Simulation summary

Q: What does an estimate of Ce³⁺'s light (PBEsol ΔSCF and a learned potential's force constants, scaled to measurement) give for AlNO6Si2Sr2 (P-421m)?
A: The estimated Ce³⁺ 5d–4f photoluminescence (PL) energy is 3.62 eV.

Q: What does DFT-r2SCAN give for Al7Ru5Zn(001) surface (P4/nmm)?
A: The electron work function is 4.04 eV.

Q: What does rev-vdW-DF2 give for C2SeY4 (R-3m)?
A: The net magnetization is 0.00 μB per atom.

Q: What does DFT-r2SCAN give for Ni4Ta2W3 (I4mm)?
A: The formation enthalpy is -0.14 eV/atom.

Task: estimate the DFT-HSE06 result for Mg2WMoN4 (Pmmn).
Answer: computed direct gap E_g^dir 2.29 eV

Task: estimate the DFT-PBEsol result for Ta2Zr (I4/mmm).
Answer: net magnetization 0.00 μB per atom

Task: estimate the r2SCAN+rVV10 result for AlO4RbTi (Pna21).
Answer: volume per atom 16.6 Å³/atom

Q: What does PBEsol, with faces that a learned potential relaxed and DFT didn't give for rhombohedral LaAlO3 (R-3c)?
A: The nanoparticle formation energy ΔE_f at a size of 5 nm, using slab models relaxed only with a machine-learned interatomic potential is -3.247 eV/atom.